Computed values

Calculations on CuIn4 (space group C2/m) with GGA-PBE yield a volume of 24 Å³ per atom.
With GGA-PBE, we obtain for tetragonal Pb3 S1 Te2 (space group I4/mmm) (+1.2% uniaxial strain along [001]) a volume of 34 Å³ per atom.
With PET-OMAD-S (machine-learned potential), we obtain for cubic Ag-Cu-Sn compound AgCu2Sn (space group F-43m) a volume of 15 Å³ per atom.
Calculations on monoclinic H2 K1 O3 P1 S1 (space group Cm) with DFT-LDA yield a volume of 13 Å³ per atom. As measured, it has a volume of 14.40 Å³/atom (293 K, diffraction).
Calculations on TaSnS4 (space group P-6m2) with PBE+D3(BJ) yield a volume of 20 Å³ per atom.
With r²SCAN, we obtain for tetragonal La-Sn-Pd compound LaSnPd2 (space group P4/mmm) a volume of 21 Å³ per atom.
Calculations on triclinic Sc2InGaO6 (scandium indium gallium oxide) (space group P1) (P1 order with 57% unlike pairs) with SevenNet-0 (machine-learned potential) yield a volume of 12 Å³ per atom.
Calculations on orthorhombic Cs2Li3CoO4 (cesium lithium cobalt oxide) (space group Ibam) with PBE+U yield a volume of 15 Å³ per atom.
With GGA-PBEsol, we obtain for cubic Co3NiSi8 (cobalt nickel silicide) (space group Pm-3m) a volume of 13 Å³ per atom.
Calculations on Sr2SnMnO6 (space group P4/mmm) with PET-OMat-S (machine-learned potential) (remark: not the ground state) yield a volume of 13 Å³ per atom.
Calculations on monoclinic Hf1 S1 Se1 (space group P2/m) (-3% biaxial strain in the (100) plane) with MACE-MPA-0+D3(BJ) (machine-learned potential) yield a volume of 22 Å³ per atom.
With Stillinger-Weber (force field), we obtain for Hg2STe (space group P3m1) a volume of 29 Å³ per atom.
With GGA-PBEsol, we obtain for rhombohedral F2 H1 Li1 (space group R-3m) a volume of 8 Å³ per atom.
With r²SCAN, we obtain for orthorhombic CuZnInSb2 (copper zinc indium antimonide) (space group Pmmm) (at 3 GPa) a volume of 22 Å³ per atom.
Calculations on monoclinic C1 Ge2 Pb3 (space group Cm) with GGA-PBEsol yield a volume of 27 Å³ per atom.
With GGA-PBE, we obtain for Cs2NaLuCl6 double perovskite a volume of 32 Å³ per atom.